Computed values

DFT-HSE06 predicts that MgAlSbTe (Pna21, No. 33) has a computed smallest valence-to-conduction band separation at the same k-point of 2.40 eV, a mass density of 3.94 g/cc and an energy relative to competing phases of 113 meV per atom. DFT-HSE06 predicts that Zn2Re2O9 (C2/m) has a computed smallest valence-to-conduction band separation at the same k-point of 2.89 eV and a computed Eg (with SOC) of 2.86 eV. DFT-r2SCAN gives ZrSnO4 (P2/c) a computed smallest valence-to-conduction band separation at the same k-point of 4.33 eV. DFT-HSE06 predicts that Hf3Ni3Sb4 (I-43d) has a computed smallest valence-to-conduction band separation at the same k-point of 0.99 eV and a computed Eg (with SOC) of 0.71 eV. DFT-HSE06 gives WO2 (P63/mmc, No. 194) a computed smallest valence-to-conduction band separation at the same k-point of 2.37 eV. DFT-HSE06 predicts that SiPO3N (P1, No. 1) has a computed smallest valence-to-conduction band separation at the same k-point of 6.98 eV. DFT-r2SCAN gives BaLa4Ti4O15 (P-3, No. 147) a computed smallest valence-to-conduction band separation at the same k-point of 2.58 eV. Experimentally, BaLa4Ti4O15 (P-3c1) has a band gap of 3.85 eV (powder, diffuse reflectance onset). DFT-HSE06 predicts that LiBeP (P63mc, No. 186) has a computed smallest valence-to-conduction band separation at the same k-point of 2.54 eV, a mass density of 2.19 g/cc and an energy relative to competing phases of 41 meV per atom. Measurements on LiBeP (anti-PbFCl type, P4/nmm) find a density of 1.98 g/cm³.